Within r²SCAN, chalcopyrite CuAlSe$_2$ is found to have an atomic volume of 22 Å^3/atom. Measurements on it find a volume of 21.54 Å³/atom (diffraction). Y$_5$Cu$_4$Ga (space group P4/mmm) was studied in PET-MAD-S 1.6 (machine-learned potential), where its atomic volume equals 21 Å^3/atom. Within PET-OMat-S (machine-learned potential), Sr$_3$Ga$_2$As$_4$ (space group C2/m) is found to have an atomic volume of 28 Å^3/atom. YBO$_2$Se (space group Cmc2$_1$) was studied in r²SCAN, where its atomic volume equals 19 Å^3/atom.